hexagonal ordered Ta₀.₅Nb₀.₅N (P-6m2, #187) by PET-OMat-S (machine-learned potential) → polycrystalline shear modulus in the Voigt-Reuss-Hill approximation 218.0 GPa, polycrystalline Young's modulus (Hill) 536.5 GPa, C11 615.7 GPa, C12 192.0 GPa, C13 151.7 GPa, C33 770.8 GPa
tetragonal ordered Sc₀.₆In₀.₄N (I4/mmm, #139), +2% biaxial strain in the (001) plane by MACE-MPA-0+D3(BJ) (machine-learned potential) → cell volume per atom 12.1 Å³/atom
tetragonal ordered Na₀.₅Li₀.₅I₃O₈ (P-4, #81), +1.6% biaxial strain in the (100) plane, other dimensions held by RPBE → calculated band gap 2.97 eV
tetragonal Ti₂Mo₂CN (I-4m2, #119), at 6 GPa by PET-OMat-S (machine-learned potential) → cell volume per atom 12.3 Å³/atom
monoclinic Pb₂ZrSnO₆ (Cm, #8) by SevenNet-0 (machine-learned potential) → minimum optical phonon frequency ω_min at the Γ point (imaginary modes negative) -67.86 cm-1
cubic ScNbIr₆B (F-43m, #216) by MACE-MPA-0 (machine-learned potential) → minimum optical phonon frequency ω_min at the Γ point (imaginary modes negative) 83.86 cm-1
hexagonal Mg₁₄InSb (P-6m2, #187) by GGA-PBE → density of states within about 0.4 eV of the Fermi energy 0.411 states/eV per atom
hexagonal HfTi₃AlN₃ (P-6m2, #187), -1% uniaxial strain along [11-20] by PET-OMat-S (machine-learned potential) → cell volume per atom 12.0 Å³/atom
tetragonal Au₂CdGeSe₄ (I-42m, #121) by r²SCAN (remark: without LO-TO splitting) → ω_max(Γ) 248 cm-1
orthorhombic Ti₂NbVSe₈ (Pmmm, #47) by r²SCAN → density of states within about 0.4 eV of the Fermi energy 0.451 states/eV per atom, near-EF spin polarization 48.30 %, max. atomic spin moment ms 1.587 Bohr magnetons
hexagonal ScPbPI₂ (P-6m2, #187) by HSEsol → calculated band gap 1.30 eV
tetragonal ordered Ba₀.₅Ca₀.₅NbO₃ (P4/mmm, #123) by r²SCAN (remark: doubtful) → density of states within about 0.2 eV of the Fermi energy 0.248 states/eV per atom
monoclinic ordered HfNiGe₀.₅Si₁.₅ (Pm, #6) by GGA-PBE → calculated band gap 0.00 eV
monoclinic GeSi₁₁ (Cm, #8), +3.6% biaxial strain in the (001) plane, other dimensions held by Tersoff (force field) → strain-induced change in total energy 34.13 meV atom⁻¹, ⟨σ∥⟩ (tension positive) 6.959 GPa
orthorhombic WTiO₄ (Cmmm, #65) by CHGNet 0.3.0 (machine-learned potential) (remark: doubtful: it relaxed to a cell whose proportions differ from the given one's by over 8%) → minimum optical phonon frequency ω_min at the Γ point (imaginary modes negative) -186.0 cm-1
HfZrCrN3 (I4mm) by r²SCAN (remark: doubtful: it includes the strain energy of another functional's geometry) → ΔHf -1.58 eV per atom
hexagonal NbMoN₂ (P-6m2, #187) by PET-OMAD-S (machine-learned potential) → bulk modulus B0 328 GPa
NdOCl (Cmme) by GGA-PBE → magnetic moment per atom 0.00 Bohr magnetons per atom
trigonal CdHfMoO₆ (P312, #149) by GGA-PBE → ΔHf -2.20 eV per atom
B1 yttrium monosulfide by MACE-MPA-0 (machine-learned potential) → bulk modulus B0 90 GPa; vs experiment: bulk modulus 93 GPa (powder, high-pressure energy-dispersive XRD)
monoclinic Sc₄In₃YN₈ (Pm, #6), +0.8% biaxial strain in the (001) plane by HSE → calculated band gap 2.09 eV
rhombohedral ordered Na₀.₅Li₀.₅NbO₃ (R3, #146) by GGA-PBE → calculated band gap 3.20 eV
tetragonal Pt₂NI (P-4m2, #115) by r²SCAN → cell volume per atom 18.9 Å³/atom
trigonal Rh₃Co₇ (P3m1, #156), -1% biaxial strain in the (0001) plane by LDA → density of states within about 0.2 eV of the Fermi energy 1.124 states/eV per atom, near-EF spin polarization -13.58 %, max. atomic spin moment ms 1.667 Bohr magnetons
orthorhombic ordered Sn₀.₅Ge₀.₅S₀.₅Se₀.₅ (Pmc2₁, #26) by HSE → calculated direct gap Eg,dir 1.596 eV
rhombohedral Zr₂NO (R-3m, #166), at 7.5 GPa by rev-vdW-DF2 → density of states within about 0.2 eV of the Fermi energy 0.378 states/eV per atom, average band velocity magnitude at EF 7.574 10⁵ m/s
tetragonal EuBi₃ (P4/mmm, #123) by GGA-PBEsol → crystallographic density Dx 10.85 g/cc
monoclinic TaVO₅ (P2₁/m, #11), at 3 GPa by r²SCAN → distance from vanadium to the furthest atom in its first coordination sphere 1.984 Å, dilatation ΔV/V -1.740 %
rock salt yttrium antimonide (Fm-3m, #225) by GGA-PBE → cell volume per atom 29.7 Å³/atom; vs experiment: volume 29.28 Å³/atom (diffraction)
rhombohedral AlCu (R-3m, #166), +1% biaxial strain in the (10-10) plane, other dimensions held by CHGNet 0.3.0 (machine-learned potential) → strain-induced change in total energy 2.733 meV atom⁻¹, ⟨σ∥⟩ (tension positive) 2.954 GPa
orthorhombic In₂AlN₃ (Immm, #71), on the lattice of Sc2AlN3 by HSE → calculated band gap 2.70 eV
orthorhombic bismuth tungstate (Cmce, #64) by GGA-PBEsol (remark: doubtful) → harmonic mean of the directional hole effective masses 1.886 mₑ